Mg2AlTaO6 (R3) by HSEsol => theoretical band gap 5.93 eV
Hf4MnPd3 (P4/mmm), at the lattice parameters of Ti4MnPd3 by r2SCAN meta-GGA => bulk modulus 283 GPa
Mg3Zn3Se5Te (P3m1) by BLYP => hole mass (harmonic mean over directions) 0.326 m_e
C2H6N10O2 (P-1) by HSE06+D3 => lattice constant a 4.711 Å, lattice constant b 6.027 Å, lattice constant c 6.803 Å, density 1.855 g/cm³, mean distance to the nearest neighbour 1.208 Å; vs measured: a = 4.751, b = 5.91, c = 6.702 Å (single crystal, 298 K, single-crystal X-ray diffraction, on the paper's own axes)
Na2TaVS4 (P-6m2) by HSE06 hybrid DFT => theoretical band gap 0.40 eV
Ti4ZnRh (P4/nmm) by vdW-DF-cx => density of states within about 0.4 eV of the Fermi level 0.745 states/eV per atom
Sb4GaAs5 (I-4) by DFT (PBEsol) => density of states within about 0.2 eV of the Fermi level 0.122 states/eV per atom
Ti6NbAl5 (Cmmm), (010) plane strained biaxially by +2.4% by HSE06 hybrid DFT => density of states within about 0.4 eV of the Fermi level 0.567 states/eV per atom, energy relative to the unstrained cell 14.29 meV/atom, mean in-plane stress, positive in tension 5.562 GPa
TiTaNi2Al4 (Pmm2) by DFT (PBEsol) => energy of formation -0.33 eV/atom
Ti3Cu4 (I4/mmm) by AM05 => energy of formation -0.13 eV/atom; vs measured: formation enthalpy -68 kJ/mol (calorimetry)
Fe6AlGe (P-6m2), NM calculation by HISS => density of states within about 0.2 eV of the Fermi level 0.719 states/eV per atom
WSeS (C2/m), C2/m order with 65% unlike pairs by HSE06+D3 => lattice constant a 26.43 Å, lattice constant b 3.204 Å, lattice constant c 5.535 Å, density 8.513 g/cm³, mean distance to the nearest neighbour 2.429 Å, β of the conventional cell 100.9 °
Al3P2As (P3m1), at 2 GPa by B3PW91 => theoretical band gap 2.48 eV
TiMnV4Mo2 (Pmmn), -0.8% biaxial strain in the (001) plane by r2SCAN meta-GGA => lattice constant a 2.993 Å, lattice constant b 4.347 Å, lattice constant c 16.93 Å, density 7.516 g/cm³, mean distance to the nearest neighbour 2.529 Å, shortest distance from Ti to its first shell of neighbours 2.639 Å
NbW2Mo8 (C2/m), (010) plane strained biaxially by -2.4% by r2SCAN+SOC => density of states within about 0.4 eV of the Fermi level 0.504 states/eV per atom
cinnabar CdTe (P3121), +3.6% shear strain between [11-20] and [0001] by HSE06 hybrid DFT => theoretical band gap 0.86 eV; vs measured: unstrained CdTe (zincblende, F-43m): band gap 1.4 eV
PdSn3 (Pmmn), (001) plane strained biaxially by +0.5% by r2SCAN meta-GGA (remark: doubtful: the k-mesh, or the interpolation on it, may be too coarse) => density of states within about 0.2 eV of the Fermi level 0.444 states/eV per atom
C5FeS5 (C2/c) by r2SCAN+rVV10 => volume 22.5 Å³/atom
C6Al2Cl10N2S4 (P-1), +1% axial strain in the [001] direction by DD-r2SCANH => theoretical smallest direct gap 2.534 eV
MgCd3Te4 (I-42m), -0.75% biaxial strain in the (110) plane by PET-OMat-S (machine-learned potential) => volume 35.6 Å³/atom
Hf2TiSSe5 (P3m1) by DFT-LDA (remark: doubtful: it includes the strain energy of another functional's geometry) => energy of formation -1.37 eV/atom
Zr4Ir2Co (R-3m) by PBEsol+DMFT => largest lasting moment of a d shell in the paramagnet 0.680 μB, largest instantaneous moment of a d shell 1.556 μB, mass enhancement of the quasiparticles 1.516
Sr3Al3Si2VO14 (P321) by CHGNet 0.3.0+D3(BJ) (machine-learned potential) => shear modulus (Hill average) 40.19 GPa, Young's modulus (Hill average) 106.0 GPa, elastic constant C11 135.1 GPa, elastic constant C12 67.03 GPa, elastic constant C13 75.45 GPa, elastic constant C33 188.8 GPa
wurtzite-derived Zn2PN3 by GLLB-SC => hole mass (harmonic mean over directions) 0.894 m_e
alpha-B2O3, relaxed from P31 by HSE06@PBE => theoretical smallest direct gap 8.789 eV
MgSc2HfO (P4/mmm) by vdW-DF-C09 => theoretical band gap 0.00 eV
Ba2In5Al3 (P-4m2), at a pressure of 1.5 GPa by DFT-LDA => theoretical band gap 0.00 eV
Ga2AlB2N5 (R3m) by r2SCAN meta-GGA => volume 9.0 Å³/atom
Co4Ni4N (I4/mmm), +2.4% axial strain in the [001] direction by DFT (PBEsol) => density of states within about 0.2 eV of the Fermi level 1.380 states/eV per atom, spin polarisation near the Fermi level -60.29 %, largest spin moment on one atom 1.254 μB, energy relative to the unstrained cell 4.417 meV/atom, uniaxial stress, positive in tension 6.066 GPa
TiSiC2 (P6_3mc), -1.5% axial strain in the [11-20] direction by r2SCAN meta-GGA => hole mass (harmonic mean over directions) 1.448 m_e, energy relative to the unstrained cell 2.630 meV/atom, uniaxial stress, positive in tension -4.799 GPa
Sc2AsSb (P4/mmm) by r2SCAN meta-GGA => volume 23.1 Å³/atom
Mg2Hg2SSe3 (R3m) by DFT (PBEsol) => elastic constant C44 12.96 GPa, Poisson's ratio (Hill average) 0.368, longitudinal speed of sound in a polycrystal 3.550 km/s, transverse speed of sound in a polycrystal 1.623 km/s, elastic Debye temperature 182.5 K